Simulation summary

Fe9Ge (C2/m, No. 12), under 5 GPa pressure by DFT (r2SCAN) → average volume per atom 11.5 Å^3/atom
Al3In4P6Sb (Cm, No. 8) by PET-MAD-S 1.6 (machine-learned potential) → average volume per atom 24.5 Å^3/atom
VCrB2 (Amm2), at 10 GPa by GAM → average volume per atom 8.1 Å^3/atom
Sn3HgSeTe3 (Amm2) by mBEEF → average volume per atom 31.2 Å^3/atom
Ni2Ti (Cmcm, No. 63) by hybrid DFT (HSE06) → average volume per atom 12.1 Å^3/atom
NiRhHf2 (P4/mmm, No. 123) by MS-PBEl → average volume per atom 16.4 Å^3/atom
BeNa2I3Br (Cm) by DFT-PBEsol → average volume per atom 33.8 Å^3/atom
BiIn2As (I-42d, No. 122) by DFT-PBEsol → average volume per atom 32.7 Å^3/atom
InSbTe2 (C2/m, No. 12) by GAM → average volume per atom 37.0 Å^3/atom
cubic Mg2Si, ε_biax = +3% in the (110) plane by rSCAN → average volume per atom 22.1 Å^3/atom; vs measured: unstrained Mg2Si (Fm-3m): volume 21.34 Å³/atom (diffraction)
ordered In0.25Ga0.75As (Pmm2, No. 25) by DFT (LDA) → average volume per atom 23.5 Å^3/atom
Sn2Ge2SSe2Te (Pmm2, No. 25) by hybrid DFT (HSE06) → average volume per atom 26.2 Å^3/atom